SrTaTe3 (P63/mmc, No. 194)
functional: DFT (PBEsol)
mean atomic volume: 30.1 Å³ per atom

ordered MgS0.5Se0.5 (P3m1, No. 156)
functional: r2SCAN+D3(BJ)
mean atomic volume: 24.1 Å³ per atom

ordered Sn0.5Ge0.5 (I-4m2, No. 119), biaxial ε∥ = -0.5%, (110) plane
functional: DFT (PBE)
mean atomic volume: 23.6 Å³ per atom

NbP2Ru (P3m1, No. 156), at p = 6 GPa
functional: PET-MAD-S 1.6 (machine-learned potential)
mean atomic volume: 16.2 Å³ per atom

ScLuO3 (R-3c)
functional: MACE-MPA-0 (machine-learned potential)
mean atomic volume: 13.5 Å³ per atom

body-centered tetragonal In
functional: DFT-LDA
mean atomic volume: 24.9 Å³ per atom
measured: volume = 26.02 Å³/atom (diffraction)

GaP (R-3m, No. 166)
functional: DFT (PBEsol)
mean atomic volume: 20.2 Å³ per atom
measured: GaP (F-43m): volume = 20.24 Å³/atom (diffraction)

Cu5W (P6322, No. 182)
functional: DFT (PBE)
mean atomic volume: 12.7 Å³ per atom